Simulation summary

Crystal  Space group  System  Theory  Remark  Result  experiment
Na2AgCuO4  P-1, no. 2  -  DFT (PBE)  -  cell parameter a 3.645 Å; b lattice parameter 5.478 Å; lattice parameter c 5.573 Å  -
SnSiO4  Cmmm, no. 65  (010) surface, film thickness 12.9 Å  DFT (PBEsol)  -  E_vac − E_VBM 7.3 eV  -
Sr4Sb4Bi3P  I4mm  -  DFT (r2SCAN)  -  average volume per atom 35 A^3/atom  -
TiAl2  Cmmm  (100) surface, 5.9 Å film  DFT (r2SCAN)  -  work function φ 4.2 eV  -
PtCoOSe  R3m, no. 160  -  DFT (PBEsol)  -  cell parameter a 3.075 Å; lattice parameter c 19.85 Å; D_calc 10.70 g/cm³; average nearest-neighbor distance ⟨d_NN⟩ 2.050 Å; closest atom–atom distance 1.980 Å  -
Ru2FePb  Fm-3m, no. 225  (110) surface, film thickness 8.8 Å  DFT (PBEsol)  -  surface energy γ 1.6 J/m^2  -
SnS  Pnma, no. 62  -  PET-OMAD-S (machine-learned potential)  -  heat of formation -0.5 eV atom⁻¹  formation enthalpy = -100 kJ/mol (298 K)
α-KHF2  I4/mcm  -  DFT (PBEsol)  -  average volume per atom 13 A^3/atom  volume = 13.68 Å³/atom (diffraction)
In2Al2AsPSb2  Pm, no. 6  -  DFT (PBE)  -  D_calc 4.552 g/cm³; average nearest-neighbor distance ⟨d_NN⟩ 2.583 Å; cell parameter a 7.508 Å; b lattice parameter 4.326 Å; lattice parameter c 7.543 Å; β (conventional cell) 109.5 °  -
Hf2SnS6  C2/m, no. 12  two-dimensional (2D) nanosheet, 2 monolayers  PBE+D3(BJ)  -  cleavage energy 0.4 J/m^2  -
fcc La  -  Y at a substitutional site (Y(La)), sublattice concentration 1/27  WC  doubtful: the cells may differ in a second way, such as a distortion that only some of them made, so their differences needn't come from the stated change  density of states N(E) averaged over approximately E_F ± 0.4 eV 1.621 states/eV per atom  -
PtPdSi2  Pmn21  neutral Pd-on-Pt antisite, 32-atom cell, from the pure elements  LAK  doubtful: it includes the strain energy of another functional's geometry  energy of formation 0.6 eV  -
ZrTi3N4  Pm-3m, no. 221  neutral vacant Ti site (Va(Ti)), cell size N_atoms = 32  DFT (r2SCAN)  -  density of states N(E) averaged over approximately E_F ± 0.4 eV 0.410 states/eV per atom  -
ZrSn2GeO8  I-4, no. 82  neutral vacant Sn site (Va(Sn)) (4-fold site), pure-element reservoirs, 24-atom supercell  DFT-LDA  doubtful: it includes the strain energy of another functional's geometry  energy of formation 11.0 eV  -
B3PAsSb  P3m1  -  PET-MAD-S 1.6 (machine-learned potential)  -  heat of formation 0.0 eV atom⁻¹  -
SiO2  Cc, no. 9  (010) surface, film thickness 4.4 Å  DFT-LDA  -  calculated E_g (direct) 5.285 eV  bulk SiO2 (P42/mnm): optical gap = 8.75 eV (single crystal, 290 K, optical absorption threshold)
Mg2ZnO3  P-3m1, no. 164  (11-20) surface, film thickness 9.0 Å  PBE+U  doubtful: it includes the strain energy of another functional's geometry  surface energy γ 1.9 J/m^2  -
TiGeO4  P2_1/c, no. 14  (001) surface, film thickness 9.8 Å  DFT (PBEsol)  -  average nearest-neighbor distance ⟨d_NN⟩ 1.840 Å; extent of the slab's atomic coordinates along the surface normal 8.869 Å; closest atom–atom distance 1.791 Å  -
SrFe2As2  I4/mmm, no. 139  (101) surface, film thickness 3.8 Å  DFT (PBEsol)  doubtful: it includes the strain energy of another functional's geometry  surface energy γ 1.3 J/m^2  -
WTiO4  Cmmm, no. 65  (100) surface, film thickness 10.0 Å  DFT (PBE)  -  surface energy γ 0.9 J/m^2  -
θ-Al2O3  C2/m, no. 12  (110) surface, film thickness 8.6 Å  HSE06@PBE  -  electron affinity (EA) 2.9 eV  Al2O3 (amorphous): electron affinity = 3 eV
Ba2PtH6  Cmce, no. 64  (110) surface, film thickness 10.9 Å  hybrid DFT (HSE06)  -  E_vac − E_VBM 4.3 eV  -
TiMoS2Se2  P3m1, no. 156  F incorporated on the S sublattice (F(S)) (next to 3 Mo), sublattice concentration 1/8  GFN1-xTB (tight binding)  doubtful: it relaxed to a cell whose proportions differ from the given one's by over 8%  density of states N(E) averaged over approximately E_F ± 0.4 eV 0.430 states/eV per atom  -
breithauptite (NiSb)  P6_3/mmc, no. 194  Ge incorporated on the Sb sublattice (Ge(Sb)), sublattice concentration 1/16  PET-OMAD-S (machine-learned potential)  -  substitution energy E_sub 0.1 eV  -
Ge3Si3N8  P-6  C substituting for N (next to 3 Si), 1 in 16  DFT (PBEsol)  -  total spin moment m_s of the cell 1 μB; largest local spin magnetic moment μ_spin 0.228 μB  -
InAlPSb  P3m1  (11-20) surface, 6.4 Å film  DFT (PBE)  -  average nearest-neighbor distance ⟨d_NN⟩ 2.515 Å; extent of the slab's atomic coordinates along the surface normal 5.214 Å; closest atom–atom distance 2.351 Å  -
Janus PtSSe  P3m1, no. 156  two-dimensional (2D) nanosheet, 3 monolayers  PBE+D3(BJ)  doubtful  density of states N(E) averaged over approximately E_F ± 0.2 eV 0.153 states/eV per atom  -
Pb4SnSe5  R-3m, no. 166  (11-20) surface, film thickness 6.6 Å  DFT (PBE)  -  surface energy γ 0.4 J/m^2  -
HfCuGe  I4/mmm, no. 139  (001) surface, film thickness 20.0 Å  DFT (PBEsol)  -  surface energy γ 1.9 J/m^2  -
Ti2ZrSe4Te2  C2/m, no. 12  -  r2SCAN+D3(BJ)  -  average volume per atom 25 A^3/atom  -
CdZnTe2  R3m, no. 160  (11-20) surface, film thickness 9.0 Å  r2SCAN+D3(BJ)  -  calculated E_g (direct) 1.949 eV  -
Li2Mg  I4/mmm, no. 139  -  PET-OMAD-S (machine-learned potential)  -  heat of formation 0.0 eV atom⁻¹  -